At the SevenNet-0 (machine-learned potential) level, InGaP2 in R-3m, no. 166 shows a V/N of 19 Å³/atom.
At the WC level, InGa2Al2As2P3 in Cm, no. 8 (remark: doubtful: it includes the strain energy of another functional's geometry) shows an enthalpy of mixing ΔH_mix from the Cm end members InGa2Al2As5 and InGa2Al2P5 of 2.974 meV/atom.
According to PBE+D3, InGa3As3Sb in Cm, no. 8 has a calculated VBM–CBM gap of 0.0 eV.
At the DFT (LDA) level, nickel(II) orthosilicate in Fd-3m, no. 227 (remark: doubtful) shows a largest single-site spin moment (m_max) of 1.526 Bohr magnetons. Experimentally, Ni2SiO4 (Pnma) has an ordered moment of 2.08 μB (for Ni, 2 K, neutron powder diffraction).
According to DFT-PBEsol, a N-for-O substitution (NO) in Ba2MnMoO6 in Fm-3m, no. 225 (dopant: N, 4.17%) has an average distance from the dopant site to its 2 nearest neighbors of 1.869 Å and a ΔV_atom/V_atom of 1.047 %.
At the PBE+D3(BJ) level, a nanosheet of Ti2Sn3S10 in C2/m, no. 12 (1-layer-thick film) shows an E_form of -0.8 eV/atom.
At the DFT (LDA) level, a (11-20) slab of PbAl2HfO6 in P-3m1, no. 164 (7.0-Å-thick slab) shows an E_vac − E_VBM of 5.0 eV.
According to DFT-r2SCAN, Sb substituting for Cd in defect chalcopyrite CdAl2Te4 in I-4 (1 in 5) has a total magnetic moment per cell of 0.999 Bohr magnetons and a largest single-site spin moment (m_max) of 0.224 Bohr magnetons.
According to DFT-PBEsol, TiAl2 in P21/m, no. 11 has an electronic density of states near the Fermi level (within about 0.4 eV) of 0.689 states/eV per atom.
At the DFT-r2SCAN level, the (11-20) surface of B2AsSb in R3m (7.1 Å film) (remark: doubtful: it includes the strain energy of another functional's geometry) shows a surface energy γ of 1.3 J/m^2.
According to DFT-r2SCAN, a (001) slab of PbWS4 in I41/a, no. 88 (11.6-Å-thick slab) has an electron affinity (EA) of 5.2 eV.
At the DFT (LDA) level, a (11-20) slab of copper chromium diselenide in R3m, no. 160 (5.5-Å-thick slab) shows an electronic density of states near the Fermi level (within about 0.2 eV) of 0.509 states/eV per atom, a spin polarisation near the Fermi level of 89.10 % and a largest single-site spin moment (m_max) of 2.970 Bohr magnetons.
At the DFT (LDA) level, GeSi3O8 in C2, no. 5 shows a calculated widest band gap in the vicinity of the Fermi level of 4.622 eV and a calculated energy separation between the highest filled and lowest empty states of 4.622 eV.
At the PET-OMat-S (machine-learned potential) level, a (100) slab of Al3P2As in I-4m2, no. 119 (3.9-Å-thick slab) shows a surface energy γ of 0.7 J/m^2.
At the DFT-r2SCAN level, the (11-20) surface of Al5P2As3 in R3m (6.0 Å film) shows a surface energy γ of 1.0 J/m^2.
At the WC level, a (001) thin film of PtCu4 (approx. thickness: 13 Å, orientation: {110} (parent cubic basis), substitution: Au for outermost Cu) shows an electron work function of 4.9 eV.
At the HSEsol level, the (100) surface of Ga5As2Sb3 in Imm2 (6.3 Å film) shows a calculated VBM–CBM gap of 0.6 eV.
At the r2SCAN+D3(BJ) level, a Br-for-S substitution (BrS) (site 3 of 4) in TaMo3S8 in P-6m2, no. 187 (1-in-24 replacement) shows an a of 3.218 Å, a cell parameter along the c axis of 24.50 Å, an average distance from the dopant site to its 3 nearest neighbors of 2.623 Å and a ΔV_atom/V_atom of 0.298 %.
At the HSE06@PBE level, a (11-20) slab of Cd2ZnS2Se in P3m1, no. 156 (4.1-Å-thick slab) shows an electron affinity (EA) of 3.6 eV.
According to PET-OMAD-S (machine-learned potential), a (100) slab of HfZrN2 in Pmmn, no. 59 (9.4-Å-thick slab) has a surface energy γ of 2.5 J/m^2.
At the DFT-HSE06 level, a (11-20) slab of Pb2TeS in R-3m, no. 166 (10.9-Å-thick slab) shows an electron affinity (EA) of 4.1 eV.
According to RPBE, cubic potassium hexachlororhenate(IV) (remark: not the ground state; doubtful: it includes the strain energy of another functional's geometry) has an E_form of -1.4 eV/atom. In the lab, K2ReCl6 (Fm-3m) shows a formation enthalpy of -1312 kJ/mol (cubic, 298 K).
According to SevenNet-0 (machine-learned potential), Ga2ScInN4 in Pmmm, no. 47 has an E_form of -0.4 eV/atom.
At the r2SCAN+D4 level, a neutral vacant N site (VN) in aluminum nitride in F-43m, no. 216 (calculated in a cell of 54 atoms) shows a total magnetic moment per cell of 1 Bohr magnetons and a largest single-site spin moment (m_max) of 0.016 Bohr magnetons.
According to DFT-PBEsol, a (001) thin film of PdAu (around 12 Å thick, {111} surface in the parent cubic setting) has a calculated VBM–CBM gap of 0.0 eV.
At the PBE+D4 level, an I-for-S substitution (IS) in Se3S in P31, no. 144 (1-in-9 replacement) shows a total magnetic moment per cell of 0.998 Bohr magnetons and a largest single-site spin moment (m_max) of 0.317 Bohr magnetons.
According to DFT-PBEsol, the (101) surface of KFe2As2 in I4/mmm (7.2 Å film) (remark: doubtful: it includes the strain energy of another functional's geometry) has a surface energy γ of 1.0 J/m^2.
At the DFT-PBE level, a Co-for-Li substitution (CoLi) in LN in C2/m, no. 12 (1-in-6 replacement) shows a total magnetic moment per cell of 2 Bohr magnetons and a largest single-site spin moment (m_max) of 2.058 Bohr magnetons.
At the SCAN level, Y substituting for Zr (site 2 of 2) in HfZr3O8 in Pmm2 (1 in 6) (remark: doubtful: it includes the strain energy of another functional's geometry) shows a substitutional energy of 2.4 eV.
According to DFT-PBEsol, the (100) surface of HfTiO4 in I-4m2 (7.8 Å film) has an electron affinity (EA) of 3.9 eV.
According to DFT-PBEsol, tetragonal PWO has a total (electronic + ionic) dielectric constant of 22. In the lab, it shows a static permittivity of 21.4 (ceramic, microwave frequency).
According to PET-OMAD-S+D3(BJ) (machine-learned potential), a (010) slab of K2CuAs in Cmcm, no. 63 (19.1-Å-thick slab) has a surface energy γ of 0.9 J/m^2.